DFT results

At the r2SCAN level, Ag₃Hf₂TiZr₆ [Cmmm] (+1.5% (001) biaxial strain) shows an a of 4.521 Å, a lattice parameter b of 13.58 Å, a cell parameter along the c axis of 8.275 Å, a ρ_calc of 8.339 g/cm^3, a ⟨d_NN⟩ of 3.039 Å and a shortest Ti nearest-neighbour distance of 3.085 Å.
According to HSE06, HfMnAuRh [F-43m] has a lowest q = 0 optical phonon frequency ν_opt (minus sign if imaginary) of 83.76 1/cm.
According to r2SCAN, O3-sodium cobalt oxide (-2% (0001) biaxial strain) has a mean atomic volume of 9.0 Å³/atom.
According to WC, Cu₂RhW [P4/mmm] has a mean atomic volume of 13.3 Å³/atom.
At the GFN1-xTB (tight binding) level, 3R-molybdenum disulphide (under an applied pressure of 1 GPa) (remark: doubtful: it relaxed to a cell whose proportions differ from the given one's by over 8%) shows a lowest q = 0 optical phonon frequency ν_opt (minus sign if imaginary) of 242.3 1/cm.
In the lab, unstrained Se (hexagonal selenium, P3121) shows a band gap of 1.8 eV (quoted experimental value). According to r2SCANh, gray selenium (+3% [0001] uniaxial strain) has a calculated band gap of 1.22 eV.
At the HSEsol level, In₅Sb₃SnTe [P1] (-1.2% [010] uniaxial strain) shows a calculated E_g (direct) of 0.157 eV.
According to r2SCAN, Al₄Cu₂Pt [Cmmm] has a formation energy from the elements of -0.51 eV/atom.
At the HSE06 level, P₃Se₂TeY₆ [C2/m] (remark: without LO-TO splitting) shows a highest Γ-point phonon frequency of 332 1/cm.
According to r2SCAN, SrMg2Se3 [Immm] (on the lattice of CaMg2Se3) has a total (electronic + ionic) dielectric constant of 21.7.
At the PBEsol level, Ag₂AlInS₃Se [P1] (remark: doubtful) shows a total (electronic + ionic) dielectric constant of 10.2.
At the HSE06 level, CaVO3 [Cmcm] (remark: without LO-TO splitting) shows a highest Γ-point phonon frequency of 972 1/cm.
At the PBEsol level, Co₃CuNi₂Pt₆ [C2/m] shows a DOS within ~0.4 eV of E_F of 1.147 states/eV per atom, a spin polarisation in the vicinity of the Fermi level of -52.05 %, a polycrystalline shear modulus in the Voigt-Reuss-Hill approximation of 111.5 GPa, a modulus of elasticity (Hill average) of 291.2 GPa, an ω_max(Γ) of the simulation cell of 255.4 1/cm and a highest spin moment of any atom of 1.925 Bohr magnetons.
According to HSE06, AgCs₄I₃ [Cmmm] (under an applied pressure of 8 GPa) has a calculated band gap of 1.38 eV.
According to PBE0, As₆GaIn₅ [C222] (in the In₅GaSb₆ lattice) (remark: doubtful: the k-mesh, or the interpolation on it, may be too coarse) has a calculated band gap of 0.60 eV.
At the PBEsol level, Hf2SnSb3 [P-4m2] (+2.25% biaxial strain in the (100) plane, other dimensions held) shows a DOS within ~0.2 eV of E_F of 0.384 states/eV per atom, an elastic strain energy of 15.73 meV per atom and a mean in-plane normal stress in the tension-positive convention of 4.535 GPa.
At the PBEsol level, MgO₄SnZn [Imma] shows a mean clamped-ion dielectric constant of 4.065 and a mean long-wavelength refractive index of 2.016.
According to r2SCAN, TaNb2Mo3 [P4/mmm] has a mean atomic volume of 16.7 Å³/atom.
At the r2SCAN level, Ta₃W₂Zr [P4/mmm] (+3% [001] uniaxial strain) shows a mean transverse strain ε_trans of -0.859 %.
According to r2SCAN, B₂Co₂MnNi [Fmm2] has an a of 4.205 Å, a lattice parameter b of 7.227 Å, a cell parameter along the c axis of 7.099 Å, a ρ_calc of 7.793 g/cm^3, a ⟨d_NN⟩ of 2.133 Å and a shortest Ni nearest-neighbour distance of 2.154 Å.
At the HSE06 level, CrNbTa [Imma] shows a calculated band gap of 0.00 eV.
According to r2SCAN, AlGaN₄Sc₂ [P4mm] (remark: doubtful) has a m_e* of 0.28 mₑ.
According to r2SCAN+D3(BJ), BGaP₂ [R3m] has a m_e* of 0.31 mₑ.
At the r2SCAN+D3(BJ) level, Lu₂NSn [R-3m] shows a mean atomic volume of 18.7 Å³/atom.